Computed values

In experiments on ZnO (P63mc), the volume is 11.90 Å³/atom (293 K, diffraction). Within optB86b-vdW, wurtzite ZnO in P63mc is found to have a mean atomic volume of 12.1 Å³ per atom.
Measurements on PtGe2 (Pnnm) find a volume of 17.39 Å³/atom (diffraction). platinum digermanide in Fm$\bar{3}$m was studied in r2SCAN meta-GGA, where its mean atomic volume equals 18.1 Å³ per atom.
Within PET-OMat-S (machine-learned potential), Cr$_{2}$CN in P$\bar{6}$m2 (1:1 superlattice) is found to have a mean atomic volume of 8.3 Å³ per atom.
Nb5RuGe2 in P-4m2 was studied in MACE-MPA-0 (machine-learned potential), where its mean atomic volume equals 16.5 Å³ per atom.
Within GGA-PBEsol, Na$_{2}$TiAlTe$_{4}$ in P$\bar{3}$m1 (2:2 superlattice) is found to have a mean atomic volume of 26.1 Å³ per atom.
Within PET-OMat-S (machine-learned potential), Y2Hf4C3N3 in P2/c (2 + 2 superlattice) is found to have a mean atomic volume of 13.1 Å³ per atom.
Within GGA-PBEsol, CoCu$_{2}$Al$_{2}$ in Imm2 is found to have a mean atomic volume of 12.3 Å³ per atom.
Within GGA-PBEsol, Ru$_{2}$SiGe in P$\bar{3}$m1 (3:3 superlattice) is found to have a mean atomic volume of 12.9 Å³ per atom.
Within HSE06 hybrid DFT, ordered RbTe<sub>0.5</sub>Se<sub>0.5</sub>S<sub>2</sub> in P1, No. 1 is found to have a mean atomic volume of 32.6 Å³ per atom.
Within MACE-MPA-0 (machine-learned potential), HfZrB in P2/c (2 + 2 superlattice) is found to have a mean atomic volume of 16.6 Å³ per atom.
Within DFT-LDA, FeCo$_{2}$Ir$_{2}$ZnGa$_{2}$ in P4mm (1:1 superlattice) is found to have a mean atomic volume of 12.0 Å³ per atom.
Ca$_{2}$Pd$_{4}$SnGeSi$_{2}$ in P4mm (2:2 superlattice) was studied in r2SCAN meta-GGA, where its mean atomic volume equals 19.0 Å³ per atom.
Al$_{2}$SbAs in P$\bar{4}$2$_{1}$m (2:2 superlattice) was studied in PBEsol+D3(BJ), where its mean atomic volume equals 26.4 Å³ per atom.
BaLaLuO$_{2}$ in Pmmn (2:2 superlattice) was studied in r2SCAN meta-GGA, where its mean atomic volume equals 30.9 Å³ per atom.
In the lab, HfSb2 (Pnnm) shows a volume of 24.00 Å³/atom (diffraction). HfSb2 in P4/nmm was studied in r2SCAN meta-GGA, where its mean atomic volume equals 24.2 Å³ per atom.
TaNbS in P4mm (1:1 superlattice) was studied in HSE06+D3(BJ), where its mean atomic volume equals 15.8 Å³ per atom.